Computed values

Calculations on In3Al2As5 (C2/m, No. 12) with v2-sregTM yield a computed band gap Eg of 0.00 eV. With BLYP, we obtain for wolframite-type MgWO4 a computed band gap Eg of 3.33 eV. Experiment gives it a band gap of 4.06 eV (wolframite, monoclinic). With r²SCAN+rVV10, we obtain for Nb3Co (P4/mmm, No. 123) (on the lattice of Nb3Ru) a computed band gap Eg of 0.00 eV. Calculations on HfZr2Se6 (P-31c, No. 163) with HSE06+D3(BJ) yield a computed band gap Eg of 1.02 eV. Calculations on D019 WCo3 with HSEsol yield a computed band gap Eg of 0.00 eV. Calculations on FePtO3 (Cmmm, No. 65) with WC yield a computed band gap Eg of 0.00 eV. Calculations on BaAgPSe4 (I-4, No. 82) (on the lattice of BaAgPS4) with r²SCAN (remark: doubtful: it relaxed to a cell whose proportions differ from the given one's by over 8%) yield a computed band gap Eg of 1.47 eV. Calculations on Pb2GeSiP4 (I-4, No. 82) with GGA-PBEsol yield a computed band gap Eg of 0.17 eV. Calculations on Hg4Zn4SeSTe6 (P1, No. 1) (+1.2% biaxial strain in the (001) plane) with optPBE-vdW yield a computed band gap Eg of 0.00 eV. Calculations on CdAs2 (I4122, No. 98) (+2% biaxial strain in the (110) plane) with sX-LDA yield a computed band gap Eg of 0.47 eV. Experiment gives unstrained CdAs2 (I4122) a band gap of 1.0 eV (298 K). With r²SCAN, we obtain for Ga3Al5As8 (Cm) (+2.25% uniaxial strain along [001]) a computed band gap Eg of 1.33 eV. With r²SCAN, we obtain for K2NiCl5 (I4mm, No. 107) (on the lattice of Rb2NiCl5) a computed band gap Eg of 0.77 eV.